Q: What does LDA+SOC give for Pt₂S₃Te in P3m1, No. 156?
A: The density of states within about 0.2 eV of the Fermi level is 0.226 states/eV per atom.

Q: What does DFT-PBEsol give for NbBiCa₂O₆ in R3̄, No. 148?
A: The elastic constant C13 is 77.56 GPa, the elastic constant C33 is 177.7 GPa, the elastic constant C44 is 59.82 GPa, the Poisson's ratio (Hill average) is 0.297, the longitudinal speed of sound in a polycrystal is 6.124 km/s and the transverse speed of sound in a polycrystal is 3.291 km/s.

Task: estimate the DFT (LDA) result for Zr₃N in R3̄c, No. 167 (remark: doubtful: it includes the strain energy of another functional's geometry).
Answer: energy of formation -1.15 eV/atom

Q: What does DFT-r2SCAN give for Si₃GeS₆Se₂ in P1, No. 1?
A: The hole mass (harmonic mean over directions) is 1.661 m_e.

Q: What does DFT-r2SCAN give for CuCoZr₄ in Cmmm, No. 65 (remark: without LO-TO splitting)?
A: The top optical phonon is 225 cm-1.

Task: estimate the DFT-PBEsol result for InN in F4̄3m, No. 216 (-4.5% (110) biaxial strain).
Answer: volume 14.7 Å³/atom
In the lab, unstrained InN (P63mc) shows a volume of 15.39 Å³/atom (diffraction).

Q: What does r²SCAN0 give for Ga₃InP₄ in P3m1, No. 156 (-1.2% (101̄0) biaxial strain)?
A: The computed band gap is 2.48 eV.

Q: What does r²SCAN+D3(BJ) give for MoZrS₄ in Pm, No. 6?
A: The density of states within about 0.2 eV of the Fermi level is 0.572 states/eV per atom.

Q: What does HSE12 give for LaSc3S4 in Pm-3m (+1.5% biaxial strain in the (001) plane)?
A: The volume is 20.3 Å³/atom.

Q: What does DFT-HSE06 give for TaVGa2 in Amm2 (+1.6% biaxial strain in the (001) plane)?
A: The density of states within about 0.2 eV of the Fermi level is 0.222 states/eV per atom, the mean Fermi velocity is 3.767 10⁵ m/s, the energy relative to the unstrained cell is 6.610 meV/atom and the mean in-plane stress, positive in tension is 4.250 GPa.

Q: What does DFT-PBEsol give for Sr2BeSb2 in Cmc21?
A: The lowest optical phonon at the zone centre (negative if imaginary) is 48.01 cm⁻¹.

Task: estimate the DFT-PBEsol result for AuCuLa₂ in Amm2, No. 38 (constrained to the La₂PtAu lattice) (remark: doubtful).
Answer: electron-phonon coupling constant λ 0.676

Task: estimate the PET-OMat-S (machine-learned potential) result for Pd₃CaB in P4mm, No. 99 (shear strain of +4.5% between the [001] and [110] directions) (remark: without LO-TO splitting).
Answer: top optical phonon 470 cm-1

Task: estimate the DFT-PBEsol result for SnInCu₁₀ in C2/m, No. 12 (-1.6% (010) biaxial strain).
Answer: lowest optical phonon at the zone centre (negative if imaginary) 43.67 cm⁻¹

Q: What does DFT-HSE06 give for Zn₇P in Fm3̄m, No. 225 (remark: doubtful: it includes the strain energy of another functional's geometry)?
A: The energy of formation is 0.10 eV/atom.

Q: What does DFT-PBEsol give for AlGa₃As₄ in P3m1, No. 156 (remark: doubtful)?
A: The lattice thermal conductivity along the c axis at 300 K is 24.22 W/(m K).

Task: estimate the SevenNet-0 (machine-learned potential) result for LaTaO4 in Cmc21 (+2% uniaxial strain along [010]).
Answer: volume 14.3 Å³/atom
As measured, unstrained LaTaO4 (Cmc21) has a volume of 13.70 Å³/atom (diffraction).

Q: What does GFN1-xTB (tight binding) give for B5N2P2As in I-4m2?
A: The transverse speed of sound in a polycrystal is 6.618 km/s and the elastic Debye temperature is 1017 K.

Q: What does HSEsol give for B2 NiMn in Pm-3m (-1.6% uniaxial strain along [110])?
A: The volume is 12.4 Å³/atom.
In the lab, unstrained NiMn (Pm-3m) shows a volume of 13.23 Å³/atom (diffraction).

Q: What does DFT-HSE06 give for NaKRbSb in P6₃mc, No. 186?
A: The energy of formation is -0.48 eV/atom.

Q: What does DFT-r2SCAN give for Ga₃Os in P4₂/mnm, No. 136 (under an applied pressure of 9 GPa)?
A: The lattice constant a is 6.384 Å, the lattice constant c is 6.603 Å, the density is 9.858 g/cm³, the mean distance to the nearest neighbour is 2.410 Å, the shortest distance from Os to its first shell of neighbours is 2.399 Å and the longest distance from Os to its first shell of neighbours is 2.888 Å.

Q: What does DFT-r2SCAN give for InGaAlN3 in Cm (-0.8% biaxial strain in the (010) plane)?
A: The longest distance from Al to its first shell of neighbours is 1.916 Å and the strain normal to the (010) plane is 0.487 %.

Task: estimate the HISS result for Sn₂YMg in P4/mmm, No. 123.
Answer: bulk modulus 61 GPa

Q: What does DFT-PBEsol give for Zn₄MgSe₅ in I4̄, No. 82?
A: The hole mass (harmonic mean over directions) is 0.268 m_e, the shear modulus (Hill average) is 24.78 GPa, the Young's modulus (Hill average) is 65.47 GPa, the elastic constant C11 is 87.99 GPa and the elastic constant C12 is 43.97 GPa.

Task: estimate the rVV10 result for Al₂SrTe₄ in I422, No. 97 (-2.25% biaxial (001) strain at constant perpendicular cell length).
Answer: computed smallest direct gap 1.282 eV

Task: estimate the vdW-DF3-opt2 result for MoTiSSe₃ in P3m1, No. 156 (+0.8% (0001) biaxial strain).
Answer: volume 20.6 Å³/atom

Task: estimate the PET-OMat-S+D3(BJ) (machine-learned potential) result for Zn₂Cd₆Se₅Te₃ in P3m1, No. 156.
Answer: elastic constant C44 12.42 GPa, Poisson's ratio (Hill average) 0.360, longitudinal speed of sound in a polycrystal 3.443 km/s, transverse speed of sound in a polycrystal 1.611 km/s and elastic Debye temperature 175.1 K

Q: What does PET-OMAD-S (machine-learned potential) give for In2GaBAs4 in Pmm2?
A: The shear modulus (Hill average) is 34.03 GPa, the Young's modulus (Hill average) is 87.25 GPa, the Poisson's ratio (Hill average) is 0.282, the Vickers hardness (empirical estimate) is 5.139 GPa, the longitudinal speed of sound in a polycrystal is 4.480 km/s and the transverse speed of sound in a polycrystal is 2.469 km/s.

Task: estimate the r²SCAN+D3(BJ)-ATM result for CuAgSc₂ in Cmcm, No. 63.
Answer: density of states within about 0.2 eV of the Fermi level 0.668 states/eV per atom

Q: What does HISS give for SnGaSe₃ in P3̄1m, No. 162 (+0.75% (0001) biaxial strain)?
A: The computed smallest direct gap is 1.255 eV.

Task: estimate the MACE-MPA-0 (machine-learned potential) result for Sn₂ScMg in P4/mmm, No. 123.
Answer: lowest optical phonon at the zone centre (negative if imaginary) 89.99 cm⁻¹

Q: What does DFT-PBEsol give for V₃NbPt₄ in I4/mmm, No. 139 (constrained to the Co₄NbV₃ lattice)?
A: The density of states within about 0.2 eV of the Fermi level is 0.621 states/eV per atom.